First-principles data

We ran r2SCAN+rVV10 with HSE06 band edges on monolayer WS2 stacked on monolayer WSi2N4 and found that its electron barrier from the lower sheet into the upper is -0.849 eV.
We ran a dielectric-dependent hybrid with spin–orbit coupling on β-Ga2O3/β-AlIn0.25Ga0.75O3 on β-AlIn0.25Ga0.75O3(010) and found that its electron barrier from the first layer into the second is 0.622 eV, its calculated first layer's gap is 5.11 eV and its calculated second layer's gap is 5.80 eV.
When P-6m2 MoP(10-10) on Im-3m W(100) is calculated with r2SCAN+rVV10, the work of separation is 6.02 J/m², the shortest distance across is 2.42 Å and the contact potential is 1.18 eV.
When W5Si3(101)/BiTaO4(010) is calculated with r2SCAN+rVV10 (remark: this method failed a lab check: work of separation), the work of separation is 1.85 J/m².
We ran r2SCAN+rVV10 on Sr3V2O8(0001)/KZnF3(100) and found that its work of separation is 1.02 J/m², its shortest distance across is 1.99 Å and its interface dipole is -1.81 eV.
When the HfSiO4/Pb3W interface is calculated with r²SCAN (remark: a learned potential made the glass), the work function of the parted electrode is 3.85 eV and the unrelaxed work of separation is 0.184 J/m².
We ran r2SCAN+rVV10 on ZnV2O6(201)/hexagonal MoTe2(0001) and found that its work of separation is 0.288 J/m², its shortest distance across is 3.06 Å and its interface dipole is 1.26 eV.
When Tc(0001)/La2SiO5(10-1), fit 3 is calculated with r2SCAN+rVV10, the shortest distance across is 2.11 Å and the interface dipole is 1.42 eV.
We ran r2SCAN+rVV10 on Fm-3m Ag(100) on Pm-3m SrTiO3(100) (remark: this method failed a lab check: work of separation) and found that its work of separation is 1.06 J/m².
We ran r2SCAN+rVV10 with HSE06 band edges on Ta(110)/SrGeO3(11-1) (remark: this method failed a lab check: a barrier's change between two metals on one substrate) and found that its electron barrier is 0.460 eV and its hole barrier is 4.81 eV.
When Ni3Ge(100)/Ca3Ti2O7(100) is calculated with r2SCAN+rVV10 with HSE06 band edges (remark: this method failed a lab check: a barrier's change between two metals on one substrate), the electron barrier is 0.835 eV and the hole barrier is 3.20 eV.
When SrZn2As2(0001)/KPrS2(0001) is calculated with r2SCAN+rVV10, the work of separation is 0.341 J/m², the shortest distance across is 3.31 Å and the interface dipole is 1.92 eV.
We ran r2SCAN+rVV10 with HSE06 band edges on P21/c MoO2(10-1) on F-43m ZnTe(110) (remark: this method failed a lab check: a barrier's change between two metals on one substrate) and found that its electron barrier is 1.63 eV and its hole barrier is 0.401 eV.
We ran r2SCAN+rVV10 on Y2Si2O7(110)/CaF2(111) and found that its work of separation is 1.15 J/m², its shortest distance across is 2.21 Å and its interface dipole is 0.362 eV.
When CsF(100)/SnO2(110), fit 2 is calculated with r2SCAN+rVV10, the work of separation is 0.681 J/m², the shortest distance across is 1.98 Å and the interface dipole is -1.73 eV.
We ran r2SCAN+rVV10 on PdSb2(100)/Al(100) and found that its work of separation is 1.44 J/m², its shortest distance across is 2.56 Å and its contact potential is 0.471 eV.
We ran r2SCAN with HSE06 band edges on the SiO2/Hf3Ta interface (remark: a learned potential made the glass; doubtful) and found that its hole barrier is 5.53 eV.
We ran r2SCAN+rVV10 on C2/m TiO(20-1) on Cmcm ZrSi2(021) and found that its work of separation is 2.14 J/m², its shortest distance across is 2.44 Å and its contact potential is -1.97 eV.
We ran HSE06 with spin–orbit coupling on Hg0.4375Mg0.5625S/In0.375Ga0.625P on Ge(110) and found that its hole barrier from the first layer into the second is -0.931 eV, its calculated first layer's gap is 2.21 eV and its calculated second layer's gap is 1.94 eV.
When InOF(100) with a Ca3BN3(110) overlayer is calculated with r2SCAN+rVV10 with HSE06 band edges, the valence offset (film less substrate) is 3.41 eV and the conduction offset (film less substrate) is 1.56 eV.
We ran r2SCAN+rVV10 on ErSb(100)/Ti2C(100) and found that its work of separation is 2.17 J/m², its shortest distance across is 2.43 Å and its contact potential is 0.281 eV.
We ran r²SCAN on alpha-Ta5Si3 in I4/mcm and found that its volume is 16 Å³/atom. In experiments on it, the volume is 15.44 Å³/atom (diffraction).
We ran r2SCAN+rVV10 with HSE06 band edges on BaZnOS(110) with a CaMg2N2(0001) overlayer and found that its valence offset (film less substrate) is 0.765 eV and its conduction offset (film less substrate) is 0.693 eV.
We ran r2SCAN+rVV10 on V2Se9(110)/AlAs(110) and found that its work of separation is 0.528 J/m², its shortest distance across is 2.39 Å and its interface dipole is -0.212 eV.